Computed values

We ran r²SCAN on Ti4TaC4 (space group I4/m) and found that its calculated band-gap energy is 0.00 eV.
We ran HSE06 on O4 Se1 Zn1 (space group #82) and found that its atomic volume is 17.7 A^3/atom.
We ran r²SCAN on the (11-2) surface of Hf3NiPt2 (space group C2/c) (no spin) and found that its WF is 4.13 eV.
When NiCr2O7 (space group P21) is calculated with r2SCAN+U+rVV10, the maximum local magnetic moment is 1.65 μB, the magnetic polarization J is 0.00 T and the energy of the lowest non-ferromagnetic order relative to the ferromagnetic state is -1.2 meV per magnetic atom.
We ran HSE06 on In2 N7 P3 (space group #15) and found that its calculated Eg^dir is 2.47 eV and its calculated E_gap with SO coupling is 2.29 eV.
When La1 N3 Zn3 (space group #194) (elements: metals) is calculated with HSE06, the lowest energy change on exchanging the positions of two dissimilar atoms is 1.06 eV.
We ran r2SCAN with the RPA's correction on a neutral missing N atom in Mn3 N4 Ti1 (space group #221) and found that its N vacancy formation energy with RPA correction is 0.59 eV.
We ran r²SCAN on η-Mn3N2 and found that its elastic shear modulus is 93 GPa and its Young's modulus E is 229 GPa.
When As2 Se3 Y4 (space group #12) is calculated with HSE06, the calculated band-gap energy is 0.86 eV.
When Cu2 Ge3 Sr3 (space group #63) is calculated with r²SCAN, the heat of formation is -0.50 eV atom⁻¹.
We ran r2SCAN+rVV10 on the (0001) Cd1 Cl2 surface (space group #164) and found that its electron affinity (semilocal DFT) is 4.14 eV and its ionisation potential from a semi-local functional is 8.33 eV.
We ran r2SCAN+rVV10 on the (11-1) S5 Sn2 Tl2 surface (space group #15) and found that its ionisation energy is 5.70 eV.
When Al1 Cu1 Se2 (space group #26) is calculated with HSE06, the calculated Eg^dir is 2.08 eV and the calculated E_gap with SO coupling is 2.05 eV. Experiment gives Al1 Cu1 Se2 (I-42d) a band gap of 2.7 eV.
When B3 BeS is calculated with r²SCAN, the calculated density is 2.36 g/cm3, the energy above the lowest-energy combination of other phases is -1222 meV atom⁻¹ and the atomization energy per atom is 4.60 eV atom⁻¹. In experiments on it, the density is 2.36 g/cm³ (ZnS type) and the cohesive energy is 824 kJ/mol (heats of formation).
When TiTe (space group P63/mmc) is calculated with r2SCAN+rVV10, the atomic volume is 22.7 A^3/atom. Experiment gives TiTe (P63/mmc) a volume of 20.34 Å³/atom (diffraction).
When Ag3 Li1 O12 Ta4 (space group #146) is calculated with r²SCAN, the atomic volume is 11.9 A^3/atom.